First-principles data

Within TPSS, Ga3AlO6 (R3) is found to have a mean atomic volume of 9.6 Å^3/atom. cubic CdTe was studied in BLYP, where its mean atomic volume equals 37.7 Å^3/atom. Experimentally, it has a volume of 34.01 Å³/atom (diffraction). orthorhombic W3VSi8 (#71) was studied in SevenNet-0 (machine-learned potential), where its mean atomic volume equals 13.5 Å^3/atom. Within MACE-MPA-0 (machine-learned potential), Cr3CuN (Pm-3m) is found to have a mean atomic volume of 10.6 Å^3/atom. Zr3TiTe8 (P2/m) was studied in PBE+D3(BJ) (remark: doubtful), where its mean atomic volume equals 27.3 Å^3/atom. Within DFT (PBE), Zr (Fm-3m) is found to have a mean atomic volume of 23.2 Å^3/atom. Measurements on Zr (Im-3m) find a volume of 23.72 Å³/atom (diffraction). Within PET-OMAD-S (machine-learned potential), K4NaCl5 (R-3m) is found to have a mean atomic volume of 28.6 Å^3/atom. Within DFT-LDA, monoclinic AlIn2ScO6 (#8) is found to have a mean atomic volume of 11.4 Å^3/atom. orthorhombic ordered Si0.5Ge0.5 (#44) was studied in DFT (PBE), where its mean atomic volume equals 23.4 Å^3/atom. Within DFT (PBE), tetragonal SnZrO4 (#141) is found to have a mean atomic volume of 13.5 Å^3/atom. Within DFT (PBEsol), α-V2O5 (#59) is found to have a mean atomic volume of 12.5 Å^3/atom. In the lab, it shows a volume of 12.80 Å³/atom (292 K, diffraction). Within DFT (PBEsol), GaAlN2 (Pmc21) is found to have a mean atomic volume of 10.9 Å^3/atom. rhombohedral ordered AlP0.2As0.6Sb0.2 (#160) was studied in PET-OMat-S (machine-learned potential), where its mean atomic volume equals 24.2 Å^3/atom. orthorhombic Al3PN2 (#36) was studied in DFT (PBE), where its mean atomic volume equals 13.3 Å^3/atom. orthorhombic ScLaO3 was studied in DFT (PBEsol), where its mean atomic volume equals 13.1 Å^3/atom. In experiments on it, the volume is 13.31 Å³/atom (diffraction). Within DFT (PBEsol), monoclinic NbLiO3 (#12) is found to have a mean atomic volume of 11.9 Å^3/atom. In the lab, NbLiO3 (R3c) shows a volume of 10.62 Å³/atom (diffraction). Within DFT (PBE), rhombohedral AlBiSc2O6 (#146) is found to have a mean atomic volume of 12.2 Å^3/atom. tetragonal ordered TlInI0.5Cl0.5Br (#99) was studied in DFT-LDA, where its mean atomic volume equals 29.5 Å^3/atom. Within DFT (PBEsol), orthorhombic ordered Cs0.5K1.5PdCl4 (#69) is found to have a mean atomic volume of 30.5 Å^3/atom. rhombohedral Ga2PBi (#160) was studied in MACE-MPA-0 (machine-learned potential), where its mean atomic volume equals 26.8 Å^3/atom. monoclinic MgSiO3 (#12) was studied in DFT (PBE), where its mean atomic volume equals 9.4 Å^3/atom. When MgSiO3 (Pbca) is measured, the volume is 10.42 Å³/atom (diffraction). Within SevenNet-l3i5+D3(BJ) (machine-learned potential), monoclinic ordered Ge0.5Si0.5O2 (#4) is found to have a mean atomic volume of 15.2 Å^3/atom. Within PBE+D3(BJ), monoclinic ordered In0.5Al0.375Ga0.125S0.5Se0.5 (#6) is found to have a mean atomic volume of 25.2 Å^3/atom. orthorhombic Zr2LuLaO7 (#74) was studied in SevenNet-l3i5 (machine-learned potential), where its mean atomic volume equals 13.9 Å^3/atom.